Simulation summary

According to HSE06@PBE, tetragonal MgO3Zn2 (I-4m2) (-1% biaxial strain in the (110) plane) has a calculated minimum direct energy gap of 3.235 eV. Experimentally, MgO3Zn2 (alloy, P63mc) has a band gap of 3.99 eV (film, optical transmission).
At the MACE-MPA-0 (machine-learned potential) level, Hf2MoCoIr2Si3 (Amm2) shows an incompressibility of 220 GPa.
At the PET-OMat-S (machine-learned potential) level, tetragonal Ga2GeIr4Mg4Si (I4mm) shows an elastic stiffness constant C44 of 32.64 GPa, a Poisson's ratio (Hill) of 0.305, a polycrystalline longitudinal sound velocity of 4.448 km s⁻¹, a speed of sound (shear waves, polycrystal) of 2.355 km s⁻¹ and a Θ_D (elastic) of 301.7 K.
At the HSE level, monoclinic GeSn (P2_1) shows a calculated band gap of 0.46 eV.